{"formula": "BN", "sg": "F-43m", "xc": "HSE06+D3", "remark": "without LO-TO splitting", "top zone-centre optical mode [cm-1]": 1100, "experiment": "highest zone-centre phonon = 1056 cm⁻¹ (zinc blende (cubic), Raman scattering)"}
{"formula": "cesium tetrachlorocuprate (Cs2CuCl4)", "sg": "No. 62", "xc": "r2SCAN meta-GGA", "C33 [GPa]": 24.2, "C44 [GPa]": 1.8, "C66 [GPa]": 4.1}
{"formula": "alpha-tungsten monoboride", "xc": "RPBE", "G (polycrystalline average) [GPa]": 196, "isotropic Young's modulus [GPa]": 492, "isotropic Poisson's ratio": 0.253, "C11 [GPa]": 541, "C12 [GPa]": 227, "C13 [GPa]": 226, "experiment": "WB (β, orthorhombic Bf CrB-type, Cmcm): Young's modulus = 608 GPa"}
{"formula": "spinel Sn3N4", "sg": "Fd-3m", "xc": "r2SCAN meta-GGA", "formation energy from the elements [eV atom⁻¹]": 0.10}